Cu5Fe2Cr3O10 (C2/m)
functional: r²SCAN+U
volume: 11.1 Å³/atom

Pd3B (Pnma)
functional: DFT-PBE
volume: 13.0 Å³/atom
measured: volume 12.49 Å³/atom (diffraction)

ThAuSi (P-6m2, #187)
functional: DFT (r2SCAN)
volume: 22.3 Å³/atom
measured: volume 21.81 Å³/atom (diffraction)

CoSc2RuO6 (R3, #146)
functional: r²SCAN+U
volume: 11.1 Å³/atom

Rb2LiCoF6 (P-3m1, #164)
functional: r²SCAN+U
volume: 14.5 Å³/atom

Rb3Y2Cl9 (P321, #150)
functional: r²SCAN+rVV10
volume: 30.3 Å³/atom

HfPtSi (F-43m)
functional: DFT (r2SCAN)
volume: 18.6 Å³/atom
measured: HfPtSi (Pnma): volume 15.91 Å³/atom (diffraction)

KPbNbTcO6 (P4mm, #99)
functional: r²SCAN+rVV10
volume: 12.6 Å³/atom

SrCuAl2Si (I4mm, #107)
functional: DFT-PBE
volume: 19.3 Å³/atom

Cs2NaMn3Sn3 (P6/mmm, #191)
functional: DFT (r2SCAN)
volume: 39.7 Å³/atom

Zn(OH)F (P63mc, #186)
functional: r²SCAN+rVV10
volume: 9.4 Å³/atom
measured: Zn(OH)F (Pnma): volume 9.38 Å³/atom (diffraction)

CuSi2O5 (Imma, #74)
functional: DFT (r2SCAN)
volume: 19.4 Å³/atom

beta-PdH
functional: DFT-PBE
volume: 8.8 Å³/atom
measured: volume 8.12 Å³/atom (diffraction)

Ag2TeI6 (C2)
functional: DFT (r2SCAN)
volume: 41.0 Å³/atom

NaFe2O3 (P-1)
functional: DFT (r2SCAN)
volume: 10.3 Å³/atom
measured: NaFe2O3 (P-3m1): volume 10.42 Å³/atom (diffraction)

BaSi3P4S (I212121, #24)
functional: r²SCAN+rVV10
volume: 21.3 Å³/atom

Cs3Cr2H3F6 (P3m1, #156)
functional: r²SCAN+rVV10
volume: 17.1 Å³/atom

NaAu3S2 (Ibam)
functional: r²SCAN+rVV10
volume: 22.5 Å³/atom

LuYBr6 (R-3, #148)
functional: r²SCAN+rVV10
volume: 31.4 Å³/atom

SeS2 (C2, #5), spin polarisation off
functional: DFT-PBE
volume: 33.5 Å³/atom

scheelite-type CaMoO4 (I41/a, #88)
functional: DFT (r2SCAN)
volume: 12.9 Å³/atom
measured: volume 12.98 Å³/atom (diffraction)

FePdOCl3 (P21/m)
functional: r²SCAN+U+rVV10
volume: 19.6 Å³/atom

Mg2SbN3 (Cc, #9)
functional: hybrid DFT (HSE06)
volume: 13.4 Å³/atom

L12 TiNi3 (Pm-3m, #221)
functional: DFT (r2SCAN)
volume: 11.4 Å³/atom
measured: TiNi3 (P63/mmc): volume 11.67 Å³/atom (diffraction)

VFe3 (Immm)
functional: DFT (r2SCAN)
volume: 12.0 Å³/atom

KUO3 (Pm-3m)
functional: DFT (r2SCAN)
volume: 15.9 Å³/atom

Cd2SiTe4 (I-4)
functional: DFT (r2SCAN)
volume: 33.2 Å³/atom

CuZn2BS4 (I-42m)
functional: DFT-PBE
volume: 17.1 Å³/atom

Cs3CoO3(O2) (C2/m)
functional: r²SCAN+U
volume: 22.7 Å³/atom

Ce2O2S (P-3m1)
functional: DFT (r2SCAN)
volume: 19.0 Å³/atom

EuIr2B2 (Fddd, #70)
functional: DFT-PBE
volume: 15.2 Å³/atom
measured: volume 14.99 Å³/atom (diffraction)

W4MoRe3 (P-4m2)
functional: DFT-PBE
volume: 15.8 Å³/atom